Simulation summary

| crystal | space group | case | functional | remark | result | observed |
|---|---|---|---|---|---|---|
| rhombohedral rubidium lanthanum bromide Rb3LaBr6 | R-3 | - | LAK | - | calculated band gap 5.0 eV | - |
| tetragonal NbSiP | P4/nmm | +1.5% [001]/[110] shear strain | PET-OMAD-S (machine-learned potential) | - | energy relative to the unstrained cell 1.012 meV/atom; shear stress 1.409 GPa | - |
| trigonal cesium strontium gallium chloride CsSrGaCl6 | P312 | - | GGA-PBEsol | - | shear modulus (Hill average) 4.73 GPa; Young's modulus (Hill average) 12.77 GPa; elastic constant C11 26.58 GPa; elastic constant C12 17.48 GPa; elastic constant C13 9.67 GPa | - |
| monoclinic potassium bromide KBr2 | C2/m | - | GGA-PBEsol | - | shortest distance from K to its first shell of neighbours 3.215 Å; longest distance from K to its first shell of neighbours 3.382 Å | - |
| tetragonal beryllium silver lead oxide BeAg2PbO4 | I-4 | - | rSCAN | - | density of states within about 0.2 eV of the Fermi level 0.415 states/eV per atom | - |
| monoclinic ordered Mg0.25Cd0.25Hg0.5S | Pm | - | MACE-MPA-0 (machine-learned potential) | - | transverse speed of sound in a polycrystal 1.667 km/s; elastic Debye temperature 189.0 K | - |
| tetragonal LaMn2AlGaGe | P4mm | - | HSE | doubtful: it relaxed to a cell whose proportions differ from the given one's by over 8% | calculated band gap 0.0 eV | - |
| MgZnGeO4 | Imma | - | HSE | - | volume 10 Å³ per atom | - |
| tetragonal ZnBe4SSe4 | I-4m2 | - | PET-MAD-S 1.6 (machine-learned potential) | - | lowest optical phonon at the zone centre (negative if imaginary) 76.35 cm⁻¹ | - |
| tetragonal strontium silver phosphide SrAg2P | I-4m2 | - | GGA-PBEsol | - | elastic constant C44 -2.76 GPa; Drude plasma energy (mean over directions) 3.279 eV; Drude plasma energy (in the basal plane) 2.935 eV; Drude plasma energy (along c) 3.877 eV; resistivity times mean free path, ρλ (mean over directions) 18.75 10⁻¹⁶ Ω m²; resistivity times mean free path, ρλ (in the basal plane) 20.98 10⁻¹⁶ Ω m² | - |
| rhombohedral strontium gold nitride Sr2AuN | R-3m | - | LAK | - | calculated band gap 1.0 eV | - |
| 2H-SnS2 | P-3m1 | -1% uniaxial strain along [1-100] | rev-vdW-DF2 | - | volume 23 Å³ per atom | - |
| rhombohedral ordered Cd0.2Zn0.8Se0.8Te0.2 | R3m | - | HSE | - | formation energy -0.8 eV per atom | - |
| CrGa2S4 | P-3m1 | +0.75% biaxial strain in the (0001) plane | rVV10 | - | lowest optical phonon at the zone centre (negative if imaginary) 27.30 cm⁻¹ | - |
| tetragonal Nb-Mo compound Nb4Mo | I4/m | biaxially strained by -1% in the (001) plane | HSEsol | - | volume 17 Å³ per atom | - |
| CaPtAl3 | I4mm | - | vdW-DF3-opt1 | - | volume 20 Å³ per atom | - |
| half-Heusler LiZnP | - | biaxially strained by -2% in the (111) plane | PBEsol+D3 | - | volume 14 Å³ per atom | unstrained LiZnP (F-43m): volume 16.08 Å³/atom (diffraction) |
| MoCu3 | Fm-3m | - | LDA+SOC | - | density of states within about 0.2 eV of the Fermi level 0.777 states/eV per atom | - |
| tetragonal In2GeS | I-42d | - | HSE | - | density 4.979 g/cm³; mean distance to the nearest neighbour 2.614 Å; lattice constant a 6.017 Å; lattice constant c 12.32 Å; mean distance from S to its 4 nearest neighbours 2.652 Å | - |
| Sn2TiSiO6 | R3 | - | rVV10 | - | calculated smallest direct gap 1.597 eV | - |
| orthorhombic ordered Ga0.8Al0.2P0.8As0.2 | Imm2 | - | GGA-PBEsol | - | lowest optical phonon at the zone centre (negative if imaginary) 67.05 cm⁻¹; mean electronic relative permittivity 10.60; long-wavelength refractive index (mean over directions) 3.256 | - |
| orthorhombic Mo-Ir-Ni compound Mo2IrNi | Pmm2 | - | OFR2 | - | formation energy -0.2 eV per atom | - |
| tetragonal cesium lithium gold fluoride Cs2LiAuF6 | I4/mmm | +4.5% [110]/[001] shear strain | MACE-MPA-0 (machine-learned potential) | - | energy relative to the unstrained cell 1.387 meV/atom; shear stress 0.514 GPa | - |
| LN-type ZnTiO3 | - | -1.6% strain applied along the [1-100] axis | DD-RSH-CAM | - | calculated smallest direct gap 5.862 eV | unstrained ZnTiO3 (R-3): band gap 3.06 eV |
| monoclinic tin carbide Sn7C | Pm | - | DFT-LDA | - | volume 28 Å³ per atom | - |
| monoclinic Zn-In-Al compound ZnInAl3 | Cm | - | PET-OMAD-S (machine-learned potential) | doubtful | formation energy 0.1 eV per atom | - |
| rhombohedral lithium magnesium hydride LiMgH3 | R3c | +2.25% [11-20]/[1-100] shear strain | PET-MAD-S 1.6+D3(BJ) (machine-learned potential) | - | energy relative to the unstrained cell 0.515 meV/atom; shear stress 0.792 GPa | - |
| orthorhombic V-Pd compound VPd | Pmma | - | PET-OMAD-S (machine-learned potential) | - | formation energy -0.2 eV per atom | - |
| tetragonal Ru-Al compound Ru2Al3 | I4/mmm | - | HSE | without LO-TO splitting | highest zone-center phonon frequency 418 cm⁻¹ | - |
| hexagonal Mo2CP | P6_3/mmc | - | r²SCAN | - | density of states within about 0.2 eV of the Fermi level 0.708 states/eV per atom | - |
| orthorhombic yttrium tantalum selenide Y3TaSe7 | Cmcm | - | GGA-PBEsol | doubtful | mean electron effective mass 0.46 electron masses | - |
| tetragonal YAuOSe | P4/nmm | - | MACE-MPA-0 (machine-learned potential) | - | lowest optical phonon at the zone centre (negative if imaginary) -49.36 cm⁻¹ | - |